Simulation summary

With DFT-r2SCAN, we obtain for Sn2ZnCo3 [P6/mmm] a density of 8.02 g/cm³, an energy above competing phases of 109 meV/atom, a cohesive energy of 3.61 eV/atom and a states at Fermi level of 0.50 per eV per atom. Calculations on In2CuPt2Zr3Sb [Amm2] with DFT-r2SCAN yield a volume of 19.4 Å³ per atom. With r2SCAN+U, we obtain for Mg6Bi2O9 [P-1] a computed band gap of 1.80 eV. With an estimate of Ce³⁺'s light (PBEsol ΔSCF and a learned potential's force constants, scaled to measurement), we obtain for CaCs2H2F2 [I4/mmm] an estimated energy of Ce³⁺'s 5d-4f emission of 3.04 eV. Calculations on ditantalum pentoxide [I4/mmm] (no spin) with DFT-HSE06 yield a formation energy of -2.91 eV per atom. When Ta2O5 (β) is measured, the formation enthalpy is -489 kcal/mol (powder, 298.15 K, combustion bomb calorimetry). Calculations on Sc5Ge3 [P6_3/mcm] with DFT-r2SCAN yield a magnetic moment of 0.00 μB per atom. With r2SCAN+rVV10, we obtain for AlGa2N3 [Cmc2_1] a volume of 11.0 Å³ per atom. Calculations on a (221) slab of Ni4ErP2 [P4_2/mnm] (no spin) with DFT-r2SCAN yield a surface energy of 1.70 J/m². Calculations on Ag2BaGeS4 [I222] with DFT-r2SCAN yield a magnetic moment of 0.00 μB per atom. Calculations on Pt2CuSe6 [P-31m] with r2SCAN+D4 yield a volume of 19.9 Å³ per atom. Calculations on a (112) slab of Mg2BaAsN [Cmcm] with DFT-r2SCAN yield an adsorption energy of whole NH3 in r2SCAN of -0.87 eV. Calculations on LiCaMnV2P3O12 [Cc] with r2SCAN+U yield a largest atomic moment of 4.26 μB, a magnetisation of 0.00 T and a lead of parallel spins over the best other order of -45 meV per magnetic atom. With DFT-r2SCAN, we obtain for the (102) surface of Ba2Fe2O5 [P4/mmm] a surface energy of 0.64 J/m². With DFT-r2SCAN, we obtain for a (210) slab of Al2ZnGeN4 [Pmn2_1] a surface energy of 2.14 J/m². Calculations on niobium diantimonide [C2/m] with DFT-r2SCAN yield a formation energy of -0.32 eV per atom. Calculations on technetium(III) bromide [Pmmn] with r2SCAN+rVV10 yield a density of 5.14 g/cm³, an energy above competing phases of 31 meV/atom and a cohesive energy of 3.27 eV/atom. Calculations on AlIn2Mg4CuAgLiS10 [P1] with DFT-HSE06 yield a computed least direct gap of 2.69 eV and a computed band gap with spin-orbit coupling of 2.68 eV. With DD-r2SCANH with spin-orbit coupling, we obtain for ordered In0.5Al0.5Se [C2/c] an excess of the least direct gap over the band gap by DD-r2SCANH of 0.42 eV. With DFT-HSE06, we obtain for Ca7Sb8O27 [R3m] a formation energy of -2.03 eV per atom. With DFT-PBEsol, we obtain for Sc5Zr5N4 [P-3m1] a shear modulus of 60 GPa and a Young's modulus of 154 GPa. With DFT-r2SCAN, we obtain for Al2La3Ba2O9 [I4/mmm] a formation energy of -3.30 eV per atom. With r2SCAN+rVV10, we obtain for BaNd18Te21 [P-62m] a mean surface energy of the equilibrium shape of 0.57 J/m², a share of the equilibrium shape on its main form of face of 49 %, a flatness of the equilibrium shape of 1.85, an elongation of the equilibrium shape of 1, a sphericity of the equilibrium shape of 0.84 and a formation energy of a 5 nm particle of -1.529 eV per atom. Calculations on a (11-1) slab of Mg16BiSb7N24 [Pm] with DFT-r2SCAN yield a surface energy of 1.72 J/m². With DFT-HSE06, we obtain for Nb8SnSr3O24 [P-1] a computed band gap with spin-orbit coupling of 3.00 eV.